CdGaSbS (space group #160) by hybrid DFT (HSE06) → volume 27 Å³ per atom
AlGa3N3P (space group #8) by DFT (PBEsol) → volume 13 Å³ per atom
Pt3Ag2Cu (space group #164), ε_[11-20] = -2%, uniaxial by hybrid DFT (HSE06) → volume 15 Å³ per atom
NbNiSi (space group Imma) by SCAN → volume 13 Å³ per atom
CsAg2Cl2I (space group #11) by r²SCAN+SOC → volume 33 Å³ per atom
GaSb (space group #166), ε_[0001] = -1%, uniaxial by BEEF-vdW → volume 31 Å³ per atom
orthorhombic B19 TiNi by DFT (r2SCAN) → volume 13 Å³ per atom [lab value: TiNi (P21/m): volume 13.64 Å³/atom (diffraction)]
Co3N (space group #187) by PET-OMat-S (machine-learned potential) → volume 10 Å³ per atom
TaNb (space group #227) by HSE12s → volume 18 Å³ per atom
NiAuSn2 (space group P-3m1) by PET-OMat-S (machine-learned potential) → volume 20 Å³ per atom
Ru2CuAl3 (space group #123) by TM → volume 13 Å³ per atom
Cu2ZnCl4 (space group #111) by PET-OMat-S (machine-learned potential) → volume 22 Å³ per atom
MgAgCl3 (space group R-3), +1.5% biaxial strain in the (0001) plane by PBEsol+D3(BJ) (remark: doubtful: it relaxed to a cell whose proportions differ from the given one's by over 8%) → volume 21 Å³ per atom
MoAl5 (space group #38) by WC → volume 16 Å³ per atom [lab value: MoAl5 (R-3c): volume 15.47 Å³/atom (diffraction)]
SrMg2P2 (space group #164) by DFT (PBEsol) → volume 23 Å³ per atom
Cd2Hg4STe5 (space group P3m1) by r²SCAN+rVV10+SOC → volume 33 Å³ per atom
TeS2 (space group #166) by DFT (LDA) → volume 23 Å³ per atom
Ag2HgSnS2Se2 (space group #42), ε_biax = +1.2% in the (001) plane by rVV10 → volume 28 Å³ per atom
Pd3Cu5 (space group #65), ε_[001] = +0.8%, uniaxial by MEAM (force field) → volume 12 Å³ per atom
CoNiCd2 (space group P4/mmm) by SevenNet-0 (machine-learned potential) (remark: doubtful: it relaxed to a cell whose proportions differ from the given one's by over 8%) → volume 15 Å³ per atom
LiCuGa2Se4 (space group I-42m), -0.5% uniaxial strain along [100] by hybrid DFT (HSE06) → volume 22 Å³ per atom
Ta2ZrSi2C5 (space group #156) by r²SCAN+SOC → volume 13 Å³ per atom
PbSiTeO6 (space group #149) by SevenNet-0 (machine-learned potential) → volume 14 Å³ per atom
Ti3Mo5 (space group #65) by DFT (r2SCAN) → volume 16 Å³ per atom